Simulation summary

In the lab, unstrained GaN (P63mc) shows a volume of 11.52 Å³/atom (diffraction). With PBEsol, we obtain for wurtzite GaN (-2% axial strain in the [0001] direction) a volume of 11 Å³ per atom. Calculations on bcc Mo (+2% axial strain in the [111] direction) with PBEsol yield a resistivity times mean free path, ρλ (in the basal plane) of 5.944 10⁻¹⁶ Ω m², a resistivity times mean free path, ρλ (along c) of 5.910 10⁻¹⁶ Ω m², an energy relative to the unstrained cell of 5.416 meV/atom and a uniaxial stress, positive in tension of 5.058 GPa. When unstrained Ag (Fm-3m) is measured, the plasma energy is 8.88 eV (Drude fit to reflectance), the plasma energy is 9.01 eV (Drude fit by eye to infrared optical constants) and the plasma energy is 8.81 eV. With PBEsol, we obtain for fcc Ag (biaxially strained by -1.5% in the (001) plane) a density of states within about 0.2 eV of the Fermi level of 0.260 states/eV per atom, a mean Fermi velocity of 14.23 10⁵ m/s, a Drude plasma energy (mean over directions) of 9.232 eV, a Drude plasma energy (in the basal plane) of 9.229 eV, a Drude plasma energy (along c) of 9.238 eV and a resistivity times mean free path, ρλ (mean over directions) of 8.338 10⁻¹⁶ Ω m². With MACE-MPA-0 (machine-learned potential), we obtain for HfTiN2 (#187) (remark: without LO-TO splitting) a top optical phonon of 597 cm⁻¹. Calculations on In3AlSb4 (#115) with PBEsol+D3 (remark: doubtful: the gap is so narrow that the bands may be crossed or inverted) yield a calculated smallest direct gap of 0.054 eV. With PET-OMAD-S (machine-learned potential), we obtain for Au2Al3Ga (Pn-3m) an energy of formation of -0.4 eV per atom. With PBEsol, we obtain for LaNbS4 (#15) (remark: without LO-TO splitting) a top optical phonon of 416 cm⁻¹. Calculations on Ni3PdIn2 (P-6m2) with PBEsol yield a bulk modulus of 135 GPa. With MACE-MPA-0 (machine-learned potential), we obtain for ZrInN2 (P4/mmm) (1 + 1 superlattice) a bulk modulus of 174 GPa. Measurements on unstrained SiO2 (quartz, P3121) find a band gap of 9.0 eV (approximate). With PBE+D3(BJ), we obtain for low quartz (SiO2) (ε_biax = +2% in the (0001) plane, all other strains zero) a calculated band gap of 5.7 eV. Calculations on YGa2 (P6/mmm) (on the lattice of YSi2) with PBEsol (remark: doubtful) yield a lowest optical phonon at the zone centre (negative if imaginary) of 42.46 cm⁻¹. As measured, Cs2NaYF6 (Fm-3m) has a = 9.075 Å (powder, diffraction). Calculations on elpasolite Cs2NaYF6 with r2SCAN yield a density of 4.460 g/cm³, a mean distance to the nearest neighbour of 2.395 Å, a lattice constant a of 9.013 Å and a mean distance from the F site to its 2 nearest neighbours of 2.253 Å. Experiment gives unstrained RuAl (Pm-3m) a volume of 13.39 Å³/atom (diffraction). With r2SCAN, we obtain for B2 RuAl (-1.6% axial strain in the [110] direction) a volume of 13 Å³ per atom. With PBE+D3, we obtain for hcp Mg (P63/mmc) a resistivity times mean free path, ρλ (along c) of 8.998 10⁻¹⁶ Ω m². With SCAN, we obtain for rock-salt MgSe (Fm-3m) a volume of 20 Å³ per atom. With PBEsol+D3, we obtain for carobbiite (KF) (ε_biax = +2% in the (001) plane, all other strains zero) an energy relative to the unstrained cell of 2.741 meV/atom and a mean in-plane stress, positive in tension of 1.486 GPa. Calculations on BGaP2 (#160) with r2SCAN yield an energy of formation of -0.2 eV per atom. With PET-MAD-S 1.6 (machine-learned potential), we obtain for KZnSb (#187) (biaxially strained by +1.5% in the (0001) plane) an energy relative to the unstrained cell of 4.523 meV/atom and a mean in-plane stress, positive in tension of 1.497 GPa. With PBEsol, we obtain for Si2P2O (#36) a density of 2.474 g/cm³, a mean distance to the nearest neighbour of 1.889 Å, a lattice constant a of 10.04 Å, a lattice constant b of 6.184 Å, a lattice constant c of 5.801 Å and a mean distance from the P site to its 3 nearest neighbours of 2.245 Å. With PET-OMAD-S (machine-learned potential), we obtain for ScCu2Al (#225) a bulk modulus of 107 GPa. In experiments on CdS (F-43m), the volume is 24.81 Å³/atom (diffraction). With Stillinger-Weber (force field), we obtain for zinc-blende CdS (F-43m) a volume of 25 Å³ per atom. With PBEsol, we obtain for RbN3 (#123) (at 8 GPa) a mean electron mass of 0.55 electron masses. With PBEsol, we obtain for YPtSb (F-43m) (at 2 GPa) (remark: without LO-TO splitting) a top optical phonon of 192 cm⁻¹. With WC, we obtain for In2ScN3 (P-3m1) a calculated smallest direct gap of 1.181 eV. Experimentally, unstrained Li3N (P6/mmm) has a volume of 11.36 Å³/atom (diffraction). Calculations on beta-Li3N (P63/mmc) (+3% uniaxial strain along [1-100]) with WC yield a volume of 9 Å³ per atom. Calculations on TaW3 (#221) with r2SCAN (remark: without LO-TO splitting) yield a top optical phonon of 198 cm⁻¹. Calculations on NiAg3 (#187) with PET-OMat-S (machine-learned potential) yield a volume of 16 Å³ per atom. Experiment gives unstrained MgO (Fm-3m) a density of 3.58 g/cm³ (Irtran 5). Calculations on MgO (Fm-3m) (-1% biaxial strain in the (001) plane) with PBEsol yield a density of 3.621 g/cm³, a mean distance to the nearest neighbour of 2.087 Å, a shortest distance from O to its first shell of neighbours of 2.087 Å, a longest distance from O to its first shell of neighbours of 2.122 Å and a strain normal to the (001) plane of 0.635 %. Experimentally, BaMg2Bi2 (P-3m1) has a volume of 33.63 Å³/atom (diffraction). Calculations on BaMg2Bi2 (#12) with LDA yield a volume of 32 Å³ per atom. With LDA (VWN), we obtain for TiTa2Al (#123) (lattice fixed to that of TiW2Al) a density of states within about 0.2 eV of the Fermi level of 0.942 states/eV per atom and a mean Fermi velocity of 3.086 10⁵ m/s. With vdW-DF2, we obtain for TlScSe2 (I4/mcm) a volume of 32 Å³ per atom. As measured, unstrained Ti (P63/mmc) has a plasma energy of 2.52 eV (Drude fit by eye to infrared optical constants). Calculations on omega-phase Ti (biaxially strained by -1% in the (0001) plane) with PBEsol yield a density of states within about 0.2 eV of the Fermi level of 0.952 states/eV per atom, a mean Fermi velocity of 2.481 10⁵ m/s, a Drude plasma energy (mean over directions) of 3.535 eV, a Drude plasma energy (in the basal plane) of 3.546 eV, a Drude plasma energy (along c) of 3.512 eV and a resistivity times mean free path, ρλ (mean over directions) of 12.54 10⁻¹⁶ Ω m².